DFT results

Hf2ZrS4Se2 (space group C2/m) was studied in PET-OMAD-S+D3(BJ) (machine-learned potential), where its lowest Γ-point phonon frequency excluding acoustic modes (imaginary reported as negative) equals 60.19 cm^-1.
Within DFT-PBE, the (010) surface of Ta2VW3 (space group Cmmm) (4.5 Å film) is found to have a workfunction of 4.85 eV.
A sheet of Si4Ge2As3P3 was studied in HSEsol (remark: doubtful), where its E_vac − E_VBM equals 5.99 eV.
a NiSi2(1 1 1) slab (space group Fm-3m) (thickness t = 9.3 Å) was studied in DFT (LDA), where its DOS within ~0.2 eV of EF equals 0.332 states/eV per atom.
In the lab, BiTeCl (P63mc) shows a band gap of 0.77 eV (an absorption edge that doping may raise slightly, at 5 K, by infrared transmission, on thin flakes). A two-dimensional structure of BiTeCl (space group P63mc) (4-layer) was studied in PBE+D3, where its theoretical electronic band gap equals 0.00 eV.
F substituting for O (site 2 of 3) in Li3CrO4 (space group Pmn21) (6.25% F) was studied in r2SCANh, where its theoretical max. energy gap near EF equals 1.646 eV, its theoretical HOMO-LUMO gap equals 1.445 eV and its largest on-site spin moment equals 1.835 μ_B.
Within DFT (LDA), the (110) surface of CoNiGeSi (space group P4mm) (8.9 Å film) is found to have a surface energy per unit area of 1.33 J/m^2.
Within DFT (LDA), gamma-Ni2SiO4 (remark: doubtful) is found to have a magnetic moment per atom of 0.57 μ_B/atom.
In3Ga2P3SbAs (space group Pm) was studied in PET-MAD-S 1.6 (machine-learned potential), where its arithmetic mean of the Voigt and Reuss shear moduli equals 30.92 GPa, its Young's modulus (Voigt–Reuss–Hill average) equals 79.23 GPa, its maximum zone-centre vibrational frequency of the computational cell equals 350.1 cm^-1 and its In3Ga2P3As2–In3Ga2P3Sb2 mixing energy (Cm endmembers as reference) equals 2.723 meV per atom.
In experiments on SiO2 (phase not stated), the electron affinity is 0.9 eV. A (0 0 1)-oriented surface of stishovite (SiO2) (space group P42/mnm) (thickness t = 4.0 Å) was studied in DFT (LDA), where its CBM depth below vacuum equals 4.97 eV.
A (0 1 0)-oriented surface of sinoite (Si2N2O) (thickness t = 5.5 Å) was studied in PBE0@PBE, where its theoretical lowest direct bandgap equals 4.968 eV.
Within DFT (LDA), a two-dimensional structure of TiS2 (space group P-3m1) (2-layer) (remark: doubtful) is found to have a DOS within ~0.2 eV of EF of 0.170 states/eV per atom.
A neutral antimony-on-aluminum antisite (Sb_Al) in ordered AlAs0.25Sb0.75 (space group I-42m) (32-atom supercell, elemental reference states) was studied in DFT-PBEsol, where its formation enthalpy equals 1.76 eV.
Within PBE+D3(BJ), a two-dimensional structure of Zn2PI (space group R3m) (2-layer) is found to have an average distance from each atom to its closest neighbor of 2.406 Å, a thickness between the outermost atoms of 10.94 Å and a mean interlayer distance of 7.122 Å.
InAlO3 (space group R3c) was studied in PBE+D3(BJ) (remark: doubtful: it includes the strain energy of another functional's geometry), where its formation enthalpy equals -2.33 eV per atom.
Within DFT-PBE, a NbV2Si6(0 0 1) slab (space group C222) (thickness t = 12.9 Å) is found to have a workfunction of 4.22 eV.
In experiments on AgBr0.75I0.25 (alloy, Fm-3m), the band gap is 2.45 eV (4.2 K, analysis of the indirect optical absorption edge). Ag4IBr3 (space group Pm-3m) was studied in WC, where its theoretical electronic band gap equals 0.31 eV.
A two-dimensional structure of PtSSe (space group P21/m) (1 ML) was studied in r2SCAN+D3(BJ), where its formation enthalpy equals -0.37 eV per atom.
Within DFT-PBEsol, SiC3 (space group P-4m2) is found to have a D_calc of 3.350 g/cm^3, an average distance from each atom to its closest neighbor of 1.686 Å, a C–neighbour distance averaged over the 4 closest atoms of 1.702 Å and a Si–neighbour distance averaged over the 4 closest atoms of 1.829 Å.
As measured, GaSe (P-6m2) has an ionisation energy of 5.4 eV (ultraviolet photoemission in ultrahigh vacuum). A two-dimensional structure of 3R-GaSe (2-layer) was studied in HSE06@PBE, where its E_vac − E_VBM equals 5.88 eV.
ordered Ta0.5Nb0.5C (space group P-6) was studied in DFT-PBEsol, where its DOS within ~0.4 eV of EF equals 0.562 states/eV per atom.
Within PBE+D3(BJ), 2H-LaBr2 (space group P63/mmc) is found to have a formation enthalpy of -1.96 eV per atom.
Within DFT (LDA), a SnHfS3(0 1 0) slab (space group Pnma) (thickness t = 7.4 Å) is found to have an E_vac − E_VBM of 6.14 eV.
Within HSE06+D3(BJ), a neutral bromine monovacancy (V_Br) in Mg2AsBr (space group R3m) (supercell of 28 atoms) is found to have a theoretical HOMO-LUMO gap of 0.298 eV, a net spin magnetisation per cell of 0.999 μ_B and a largest on-site spin moment of 0.031 μ_B.